First-principles data

Cs3RbI4 (Cmmm) was studied in PET-OMat-S (machine-learned potential), where its cell volume per atom equals 58.7 Å3/atom.
As measured, CaWO4 (I41/a) has a volume of 13.02 Å³/atom (298 K, diffraction). Within r²SCAN, scheelite-type calcium wolframate is found to have a cell volume per atom of 13.0 Å3/atom.
Within MS-B86bl, RuCuAl4 (P3m1) is found to have a cell volume per atom of 14.9 Å3/atom.
Within AM05, the Al-Ag-Zn compound AlAgZn (No. 187) is found to have a cell volume per atom of 16.0 Å3/atom.
Within r²SCAN, ordered Al0.5Ga0.5P (No. 115) (superlattice period 2 + 2) is found to have a cell volume per atom of 20.4 Å3/atom.
stannite-type Ag2ZnGeS4 was studied in LDA, where its cell volume per atom equals 20.2 Å3/atom.
Within r²SCAN, ordered Mg0.25Cd0.5Hg0.25Te (No. 121) is found to have a cell volume per atom of 34.9 Å3/atom.
Cd2SnSe2S2 (Fmm2) was studied in r²SCAN, where its cell volume per atom equals 28.4 Å3/atom.